DFT results

PtCuZn (#107)
functional: DFT-PBEsol
Θ$_{D}$ (elastic): 276.4 K

MgBeGe$_{2}$As$_{4}$ (#82)
functional: DFT-PBEsol
Θ$_{D}$ (elastic): 327.1 K

WSiO4 (I41md), on the lattice of RuWO4
functional: DFT-PBEsol
remark: without LO-TO splitting
highest-frequency Γ mode without LO–TO splitting: 665 cm⁻¹

MgBe$_{4}$S$_{2}$Se$_{3}$ (#44), in the CdBe$_{4}$S$_{2}$Se$_{3}$ lattice
functional: PBE0-1/3
calculated VBM–CBM gap: 4.76 eV

Ca2In2Se5 (P-3m1)
functional: rev-vdW-DF2
formation enthalpy: -1.18 eV per atom

β-BaZrP$_{2}$O$_{8}$
functional: DFT (LDA)
remark: without LO-TO splitting
highest-frequency Γ mode without LO–TO splitting: 1206 cm⁻¹

InN (F-43m), -4.5% biaxial strain in the (110) plane, other dimensions held
functional: HSE12s
calculated min. direct gap: 0.937 eV
strain energy per atom: 78.87 meV per atom
direction-averaged in-plane stress σ$_{ip}$ (positive for tension): -19.35 GPa
experimental value: unstrained InN (zincblende, F-43m): band gap 0.61 eV (direct)

HfNi$_{2}$Si$_{3}$ (#115)
functional: r²SCAN+rVV10
formation enthalpy: -0.47 eV per atom

ScInSb2Se6 (R3m)
functional: rVV10
formation enthalpy: -0.64 eV per atom

Sr$_{2}$SnPbSi (#6), (010) plane strained biaxially by -1.2%
functional: optB88-vdW
volume per atom: 31.8 Å3/atom

Cu$_{2}$InGaTe$_{4}$ (#82), (110) plane strained biaxially by +1.5%
functional: DFT-HSE06
calculated VBM–CBM gap: 1.04 eV
experimental value: Cu2InGaTe4 (alloy, I-42d): band gap 1.27 eV (film, optical absorption)

Be$_{4}$Se$_{3}$O (#215), -2% strain applied along the [110] axis
functional: DFT-r2SCAN
lowest zone-center optical phonon frequency (negative if imaginary): 152.7 cm⁻¹
mean clamped-ion dielectric constant: 5.514
long-wavelength index of refraction (isotropic average): 2.348

SnS$_{2}$ (#227), -3.6% strain applied along the [001] axis
functional: DFT-HSE06
calculated min. direct gap: 2.013 eV
strain energy per atom: 4.923 meV per atom
uniaxial normal stress (compression negative): -1.796 GPa
experimental value: unstrained SnS2 (CdI2 type, P-3m1): smallest direct gap 2.88 eV (single crystal, forbidden direct transitions, optical absorption)

15R-SiC, biaxially strained by +1.6% in the (11-20) plane, cell otherwise fixed
functional: DFT-HSE06
average nearest-neighbor distance: 1.896 Å
d$_{min}$(Si–first shell): 1.895 Å
d$_{max}$ from Si to its first coordination shell: 1.918 Å

Sc$_{2}$In$_{2}$AlN$_{5}$ (#12)
functional: DFT-PBEsol
volume per atom: 11.2 Å3/atom

Nb$_{2}$O$_{5}$ (#12), +1% strain applied along the [001] axis
functional: HSE12s
calculated min. direct gap: 4.403 eV
experimental value: unstrained Nb2O5 (orthorhombic T-phase, Pbam): band gap 3.42 eV (powder, UV-vis spectroscopy)

FeAsS (#14), under an applied pressure of 1.5 GPa
functional: DFT-PBEsol
B$_{0}$: 172 GPa
experimental value: FeAsS (P21/c): bulk modulus 123 GPa (powder, synchrotron X-ray diffraction in a diamond anvil cell to 28.2 GPa)

KSr$_{2}$O$_{6}$I (#148)
functional: r²SCAN+D4
remark: without LO-TO splitting
highest-frequency Γ mode without LO–TO splitting: 719 cm⁻¹

Mg$_{3}$BAsO$_{3}$ (#194)
functional: LMBJ
hole conductivity effective mass (directional harmonic mean): 0.417 m_0

CsRb2Ir3S6 (Cm)
functional: PET-MAD-S 1.6+D3(BJ) (machine-learned potential)
remark: without LO-TO splitting
highest-frequency Γ mode without LO–TO splitting: 346 cm⁻¹

MgPb$_{2}$SnSe$_{4}$ (#12)
functional: DFT (LDA)
volume per atom: 25.1 Å3/atom

Ra$_{3}$SrSe$_{4}$ (#65)
functional: PET-MAD-S 1.6 (machine-learned potential)
B$_{0}$: 32 GPa

Hf$_{2}$TiMnAl$_{3}$ (#183)
functional: PBEsol+SOC
remark: doubtful
D(E) averaged from about 0.2 eV below to about 0.2 eV above E$_{F}$: 0.782 states/eV per atom
largest single-site spin moment (m$_{max}$): 2.446 Bohr magnetons
magnitude of the largest atomic orbital magnetic moment: 0.026 Bohr magnetons

Zn2Ga (P-3m1)
functional: r²SCAN-L
formation enthalpy: 0.07 eV per atom